DFT results

Measurements on PdO (P42/mmc) find a volume of 12.23 Å³/atom (diffraction).
Task: estimate the GGA-PBEsol result for tetragonal PdO.
Answer: V/N 12.4 Å³/atom